crystal  space group  case  expt.  theory  remark  result
LiCsSi₂Te₃  R3c  -  -  r2SCAN meta-GGA  -  theoretical density 3.83 g/cc; decomposition energy ΔEd (compound minus competing phases) 293 meV per atom; cohesive energy 3.01 eV/atom
VAgK₂Se₄  Fddd  -  volume = 28.67 Å³/atom (diffraction)  r2SCAN+rVV10  -  V/N 29 A^3/atom
CrTi₃P₆O₂₄  R3  (011̄2) surface, no spin  -  r2SCAN meta-GGA  -  E_surf 0.8 J m-2
PdMnO₄  P2₁/c  -  -  r2SCAN+U  -  formation energy from the elements -1.2 eV/atom
GaBeAsTe  Pmn2₁  -  -  r2SCAN meta-GGA  -  ε_inf 8.85
Sn₃GaNa  Pnma  temperature: 300  -  Boltzmann equation in PET-MAD, on a structure that the potential relaxed and DFT didn't  -  isotropic average of the lattice thermal conductivity κl at 300 K from MLP-based BTE calculations 1.49 W/(m K); largest principal value of the lattice thermal conductivity tensor at 300 K (machine learning interatomic potential, phonon BTE) 1.81 W/(m K); lattice contribution to the thermal conductivity at 300 K, minimized over direction (Boltzmann equation, ML interatomic potential) 1.16 W/(m K); max-to-min anisotropy ratio of the phonon thermal conductivity at 300 K from BTE calculations with a machine-learned force field 1.57; average isotopically pure lattice thermal conductivity at 300 K (BTE, machine-learning potential) 1.50 W/(m K); average phonon linewidth as a percentage of frequency at 300 K from a BTE calculation with a machine learning potential (MLP) 3.75 %
TiGe₇O₁₆  Cmmm  -  -  HSE06 hybrid DFT  -  calculated Eg^SOC 3.32 eV; decomposition energy ΔEd (compound minus competing phases) 8 meV per atom
Be₁₅ZnO₁₆  R3m  -  -  r2SCAN meta-GGA  -  formation energy from the elements -2.8 eV/atom
Sn₂Ba₃SbO₉  P3̄m1  -  -  r2SCAN, for the best-conducting or the mean polarisation  -  photon energy at which the interband ε2 reaches 1 for the best-conducting or the mean polarization 5.14 eV; Epl of the lowest plasmon mode (best-conducting or average polarization) 1.53 eV
Ga₃CoNa₄O₈  R3̄m  -  -  r2SCAN+rVV10  -  theoretical density 5.22 g/cc; decomposition energy ΔEd (compound minus competing phases) 48 meV per atom; cohesive energy 4.52 eV/atom
Be₆Rh₂Ni  P3̄m1  -  -  r2SCAN meta-GGA  -  net magnetic moment μ 0.0 μB/atom
Ga₂Ni₃Ge  P6/mmm  spin-orbit: if heavy  -  r2SCAN meta-GGA  -  r2SCAN resistivity of a square wire of width 8 nm at 300 K, including any spin-orbit correction 10.7 μΩ·cm
V₃Ta₃Ti₂O₁₆  P1̄  -  -  HSE06 hybrid DFT  -  calculated band gap 2.4 eV
ordered Li₂MgGa₀.₅Al₀.₅  R3m  -  -  r2SCAN meta-GGA  -  calculated band gap 0.0 eV
SbSe₂  C2/m  (010) surface  -  r2SCAN+rVV10  -  E_surf 0.3 J m-2
AlInAu  R3̄m  -  -  r2SCAN meta-GGA  -  ωp,mid/ωp,max (principal values) 1; fraction of incident solar radiation absorbed by a flat surface 30 %; visible light transmission (VLT) at 10 nm film thickness 30 %; negative of the ratio of the real to the imaginary part of the permittivity at 350 nm 1.07; optical reflectance for 350 nm light 68 %; polarization contrast in reflectance at 350 nm 5 points
ordered Hg₀.₅Cd₀.₂₅Zn₀.₂₅Se₀.₂₅S₀.₇₅  P2₁  -  -  r2SCAN+rVV10  -  calculated band gap 0.5 eV
Al₄AgK₃O₈  P2₁/c  -  -  r2SCAN+rVV10  -  formation energy from the elements -2.7 eV/atom
ScIr2Ga  Fm-3m  -  -  r2SCAN+rVV10, with independent particles  -  imaginary refractive index k of the film at 193 nm 2.42; film n at 193 nm 1.76; thickness giving an optical density (OD) of 3 at a wavelength of 193 nm 44 nm
ordered Sr₀.₂₅Ca₀.₇₅GaSi  P6̄m2  -  -  r2SCAN meta-GGA  -  calculated band gap 0.0 eV
Sn₂Ag₂Ge₃P₆  I4̄2m  -  -  r2SCAN meta-GGA  -  theoretical density 5.00 g/cc; decomposition energy ΔEd (compound minus competing phases) 34 meV per atom; cohesive energy 3.43 eV/atom
Ni₂Tl₂O₇  Imma  -  -  Boltzmann equation in r2SCAN+U  -  κC/(κP + κC) at T = 300 K (r2SCAN+U phonon BTE) 32.76 %; ratio of maximum to minimum directional lattice thermal conductivity at 300 K from the Boltzmann transport equation with r2SCAN+U 1.56; minimum over directions of the lattice thermal conductivity κl at 300 K from Boltzmann transport using r2SCAN with a Hubbard U correction 1.25 W/(m K); mean relative phonon linewidth at 300 K (BTE, r2SCAN+U) 5.99 %; orientation-averaged phonon thermal conductivity at T = 300 K from r²SCAN+U Boltzmann transport calculations 1.63 W/(m K)
Be₃Ni₄Mn  P4/mmm  -  -  r2SCAN meta-GGA  -  theoretical density 6.95 g/cc; decomposition energy ΔEd (compound minus competing phases) 5 meV per atom; cohesive energy 4.57 eV/atom; total DOS at the Fermi energy 0.26 per eV per atom
ReWB₈  P6̄m2  -  -  r2SCAN meta-GGA  -  theoretical density 9.33 g/cc; decomposition energy ΔEd (compound minus competing phases) 43 meV per atom; cohesive energy 6.72 eV/atom; total DOS at the Fermi energy 0.15 per eV per atom
Sc3AsSe2  Immm  (105) surface  -  r2SCAN meta-GGA  -  work function Φ 3.1 eV
orthorhombic FeBiO₃  -  double counting: following, bands: pbesol, kelvin: 600, wavelength: 633  FeBiO3 (R3c): refractive index = 2.6 (film, at 635 nm, transmission)  PBEsol+DMFT at 600 K with no U on the anions, paramagnetic, at long wavelengths  -  long-wavelength refractive index from DMFT 2.62
TiGe₂O₆  P4₂/mnm  -  -  r2SCAN meta-GGA  -  bulk elastic modulus 245 GPa
Sr₄Sb₂Se  Cc  (021) surface, another cut  -  r2SCAN+rVV10  may be polar  E_surf 0.8 J m-2
Si₃C₂  I4₁/amd  -  -  r2SCAN+rVV10  -  theoretical density 3.06 g/cc; decomposition energy ΔEd (compound minus competing phases) 266 meV per atom; cohesive energy 5.97 eV/atom; total DOS at the Fermi energy 0.16 per eV per atom
Ir₃OsTi₃HfSb₄  R3m  spin-orbit: if heavy  -  the Boltzmann equation for a metal (on r2SCAN's electron-phonon coupling, with PBEsol's spin-orbit correction)  -  phonon-limited electrical resistivity at 300 K (r2SCAN, including any spin-orbit correction) 66.88 μΩ·cm; r2SCAN electron-phonon resistivity at 300 K in the lowest-resistivity direction, including any SOC correction 64.30 μΩ·cm; resistivity anisotropy ρ_max/ρ_min (r2SCAN, with any spin-orbit correction) 1.13; electronic mean free path ℓ at T = 300 K from r²SCAN, with any spin–orbit coupling correction included 4.9 nm; Drude relaxation time at 300 K (r2SCAN, with any spin-orbit correction) 17.9 fs; r2SCAN resistivity of a square wire of width 8 nm at 300 K, including any spin-orbit correction 101.2 μΩ·cm
AlGeSe  R3̄m  -  -  HSE06, with r2SCAN's spin-orbit correction  -  calculated band gap energy Eg of the photodiode material 1.28 eV
SnCs₂Br₂Cl₄  I4/mmm  -  -  r2SCAN meta-GGA  -  net magnetic moment μ 0.0 μB/atom